Computed values

At the PBEsol+D3(BJ) level, PbSnP2 (R3m, No. 160) (remark: doubtful: it includes the strain energy of another functional's geometry) shows an enthalpy of formation of 0.2 eV per atom.
At the rev-vdW-DF2 level, SnGe7Pb4 (P3m1, No. 156) (remark: doubtful: it includes the strain energy of another functional's geometry) shows an enthalpy of formation of 0.3 eV per atom.
According to MACE-MPA-0 (machine-learned potential), Pt4TiSi3 (Pm) has an enthalpy of formation of -0.7 eV per atom.
At the r²SCAN level, a two-dimensional crystal of WSeTe (remark: doubtful: it includes the strain energy of another functional's geometry) shows an enthalpy of formation of -0.3 eV per atom.
At the revPBE level, TiRh (R-3m, No. 166) shows an enthalpy of formation of -0.5 eV per atom. Measurements on TiRh (phase not stated) find a formation enthalpy of -143 kJ/mol, or -0.741 eV/atom (calorimetry at 1400 K, high-temperature mixing calorimetry).
According to LDA, CaCl2-type CaBr2 (Pnnm, No. 58) (remark: doubtful: it includes the strain energy of another functional's geometry) has an enthalpy of formation of -2.3 eV per atom. Measurements on it find a formation enthalpy of -682.8 kJ/mol.
At the PBE+U level, InCoVF6 (P42nm, No. 102) shows an enthalpy of formation of -2.5 eV per atom.
According to PBE+D3, SiS2 (P63/mmc, No. 194) (remark: doubtful: it includes the strain energy of another functional's geometry) has an enthalpy of formation of -0.2 eV per atom. In experiments on SiS2 (Ibam), the formation enthalpy is -250.6 kJ/mol (298 K).
At the LDA level, HgPbSTe (P3m1, No. 156) shows an enthalpy of formation of -0.2 eV per atom.
At the PET-OMat-S (machine-learned potential) level, SiIn (F-43m, No. 216) shows an enthalpy of formation of 0.5 eV per atom.
According to MACE-MPA-0 (machine-learned potential), YAl3O6 (R3) has an enthalpy of formation of -3.2 eV per atom.
According to rev-vdW-DF2, GaSiN2 (P63/mmc) (remark: doubtful: it includes the strain energy of another functional's geometry) has an enthalpy of formation of 0.0 eV per atom.
At the r²SCAN level, PtAg6CuAl8 (Pmmm, No. 47) (remark: doubtful: it includes the strain energy of another functional's geometry) shows an enthalpy of formation of -0.1 eV per atom.
At the revTPSS level, SnSi5C3Ge3 (P3m1, No. 156) (remark: doubtful: it includes the strain energy of another functional's geometry) shows an enthalpy of formation of 0.3 eV per atom.
According to MACE-MPA-0 (machine-learned potential), CoAgAl2 (P4/mmm) has an enthalpy of formation of -0.3 eV per atom.
At the LDA level, Ba6ZrSnO2 (P4/mmm) shows an enthalpy of formation of -1.1 eV per atom.
According to PBEsol, Zr2TiSe6 (P-3m1, No. 164) (remark: doubtful: it includes the strain energy of another functional's geometry) has an enthalpy of formation of -1.0 eV per atom.
At the SCAN level, W2Si3C5 (I-4m2, No. 119) (remark: doubtful: it includes the strain energy of another functional's geometry) shows an enthalpy of formation of 0.2 eV per atom.
At the PBE level, Ag5In (Pmm2) (remark: doubtful: it includes the strain energy of another functional's geometry) shows an enthalpy of formation of 0.0 eV per atom.
At the MACE-MPA-0+D3(BJ) (machine-learned potential) level, HfZr2TiO8 (Amm2) shows an enthalpy of formation of -3.5 eV per atom.
According to PBE, Pd2Ni2GeSi3 (Pm) has an enthalpy of formation of -0.5 eV per atom.
According to PBE+U, La4CuCrO8 (P4/mmm, No. 123) has an enthalpy of formation of -3.2 eV per atom.
At the LAK level, TaSiC2 (P63mc) (remark: doubtful: it includes the strain energy of another functional's geometry) shows an enthalpy of formation of 0.0 eV per atom.
At the PBE level, Pb4SiGe3 (Pm) shows an enthalpy of formation of 0.3 eV per atom.
According to PBE, SnGeSi4N8 (Pm, No. 6) (remark: doubtful) has an enthalpy of formation of -0.6 eV per atom.
According to PBEsol, MnCoNiGe (F-43m, No. 216) has an enthalpy of formation of -0.2 eV per atom.
According to PBE+SOC, Cd3Mg2S5 (R3m, No. 160) (remark: doubtful: it includes the strain energy of another functional's geometry) has an enthalpy of formation of -1.0 eV per atom.
At the r²SCAN+rVV10 level, Cs2GeCl6 (Fm-3m) (remark: doubtful: it includes the strain energy of another functional's geometry) shows an enthalpy of formation of -1.7 eV per atom. As measured, it has a formation enthalpy of -1451 kJ/mol (single crystal, 298 K).
At the PBEsol level, SrSi2 (Pnma) shows an enthalpy of formation of -0.4 eV per atom. Measurements on SrSi2 (I41/amd) find a formation enthalpy of -120.9 kJ/mol, or -0.4177 eV/atom (298 K, Knudsen effusion mass spectrometry and weight loss).
According to rev-vdW-DF2, GeSi2C2Sn (P3m1) has an enthalpy of formation of 0.1 eV per atom.
According to PBEsol, Ag3Au3Sn2 (R3m, No. 160) has an enthalpy of formation of 0.0 eV per atom.
According to PBE, Zr6TiGeO16 (C2, No. 5) has an enthalpy of formation of -3.2 eV per atom.